DFT results

Within DFT (r2SCAN), Ti6AlGa2N3 [C2/m, monoclinic] (C2/m ordered phase, 33% dissimilar pairs) is found to have a density of states within about 0.4 eV of the Fermi level of 0.442 states/eV per atom and an energy relative to the C2/m order with 67% unlike pairs of -1.522 meV/atom.
UPSe [P4/nmm, tetragonal] was studied in hybrid DFT (HSE06), where its volume equals 21.2 Å³/atom. When it is measured, the volume is 21.30 Å³/atom (diffraction).